First-principles data

According to the RPA on the volume (on r2SCAN's orbitals), Mg8ZnN6 in No. 193 has a RPA atomic volume of 12.47 A^3/atom.
At the the RPA on the volume (on r2SCAN's orbitals) level, Al(OH)3 in No. 19 shows a RPA atomic volume of 6.85 A^3/atom. As measured, Al(OH)3 (P21/c) has a volume of 7.39 Å³/atom (diffraction).